- Ag$_{2}$Cu$_{2}$LaLuZn$_{6}$ (space group Imm2, #44): r²SCAN lattice constant a 5.225 Å, lattice constant b 8.611 Å, lattice constant c 9.188 Å, density 8.428 g/cm³, mean distance to the nearest neighbour 2.643 Å, shortest distance from Lu to its first shell of neighbours 2.940 Å
- zincblende mercury telluride, -1% [111] uniaxial strain: PET-OMAD-S+D3(BJ) (machine-learned potential) energy relative to the unstrained cell 0.420 meV/atom, uniaxial stress, positive in tension -0.401 GPa
- Al$_{4}$AsPSb$_{2}$ (space group R3m, #160): SCAN0 calculated smallest direct gap 2.149 eV
- K$_{2}$ZnCl$_{4}$ (potassium zinc chloride) (space group I4/mmm, #139), same cell size and shape as Rb$_{2}$ZnCl$_{4}$: DD-r²SCANH calculated band gap 6.9 eV
- PdPt$_{8}$ (space group I4/mmm, #139): PBEsol energy of formation 0.0 eV/atom
- orthorhombic cadmium stannate, +0.75% [001] uniaxial strain: DD-RSH-CAM calculated smallest direct gap 3.126 eV
- Bi$_{2}$SnZn (space group R3m, #160): HSE06 density of states within about 0.2 eV of the Fermi level 0.095 states/eV per atom
- CaCoOS (space group Cmc2$_{1}$, #36): r²SCAN0 largest spin moment on one atom 2.507 μB; vs expt.: CaCoOS (P63mc): ordered moment 2.72 μB (for Co, 8 K, neutron powder diffraction)
- Cl$_{5}$Cs$_{4}$Tl (space group I4, #79): LDA volume 37 Å³/atom
- PdSiTe (space group F$\bar{4}$3m, #216): SevenNet-l3i5 (machine-learned potential) lowest optical phonon at the zone centre (negative if imaginary) -120.3 cm⁻¹
- ZrVC (space group P21/m): PBEsol (remark: without LO-TO splitting) top optical phonon 665 cm-1
- Cu$_{7}$Pd (space group Fm$\bar{3}$m, #225): MACE-MPA-0 (machine-learned potential) shear modulus (Hill average) 51.59 GPa, Young's modulus (Hill average) 137.5 GPa, elastic constant C11 171.6 GPa, elastic constant C12 119.2 GPa, elastic constant C44 80.98 GPa, Poisson's ratio (Hill average) 0.332
- I$_{4}$MgTa (space group R$\bar{3}$m, #166): HSE06+D3(BJ) (remark: doubtful: a missing or small moment may come from starting with too little spin, or none) calculated band gap 0.0 eV
- RhTi$_{5}$ (space group P4/mmm, #123): r²SCAN phonon-limited resistivity at 300 K 61 μΩ cm
- RbK2TlBr4 (space group P2/m), +3.6% biaxial strain in the (001) plane: r²SCAN (remark: without LO-TO splitting) top optical phonon 123 cm-1
- Ga2AlN3 (space group I-4m2), +1.6% uniaxial strain along [110]: PET-OMAD-S (machine-learned potential) volume 11 Å³/atom